DFT results

At the PET-OMat-S+D3(BJ) (machine-learned potential) level, C9H5N (space group P-1) (at 1 GPa) shows a cell volume per atom of 10.2 Å^3/atom. Experimentally, C9H5N (P-1) at ambient pressure has a volume of 11.28 Å³/atom (120 K, diffraction).
According to r2SCAN+rVV10, O (space group I4/mmm) (pressure: 4 GPa, input space group: Fmmm) (remark: doubtful: the cell's symmetry or starting geometry may have kept it from a lower structure) has a calculated E_gap of 0.00 eV.
At the r2SCAN+rVV10 level, BC5Cl2MnO5 (space group Fdd2) shows a conduction-band effective mass of 2.27 m_0.
According to LDA, Cu6GeIn (space group P4/mmm) (remark: doubtful: it includes the strain energy of another functional's geometry) has a ΔHf of 0.01 eV atom⁻¹.
According to HSE06, Cu2Ni (space group P-3m1) has a density of states within about 0.2 eV of the Fermi energy of 0.332 states/eV per atom and a mean Fermi speed of 8.936 10⁵ m/s.
According to HSE06, LiAgB2S4 (space group I-4) (+3.38% shear strain between [110] and [001]) has a calculated direct band gap of 3.449 eV, a strain energy per atom of 2.875 meV per atom and a shear stress σs of 1.768 GPa.
According to optB88-vdW, MgO6Sc2Si (space group R-3) has a conduction-band effective mass of 1.85 m_0.
At the vdW-DF2 level, Ti3Sn (space group Pm-3m) (-0.8% biaxial strain in the (001) plane) (remark: doubtful: the average over energy may be far from the value at the Fermi level itself, and can even change the other way) shows a density of states within about 0.2 eV of the Fermi energy of 1.647 states/eV per atom.
According to WC, Cd3Ga3O14SbSi2 (space group P321) (remark: doubtful: it includes the strain energy of another functional's geometry) has a ΔHf of -1.83 eV atom⁻¹.
At the PET-OMAD-S (machine-learned potential) level, MoSi4Zr5 (space group P4/m) shows a cell volume per atom of 17.5 Å^3/atom.
According to LDA, ordered Zn0.8Cd0.2S0.8Te0.2 (space group I4/m) has a density of states within about 0.2 eV of the Fermi energy of 0.218 states/eV per atom.
According to HSE06, alpha-NiMoO4 (space group C2/m) (+0.8% biaxial strain in the (001) plane) (remark: doubtful) has a conduction-band effective mass of 3.92 m_0.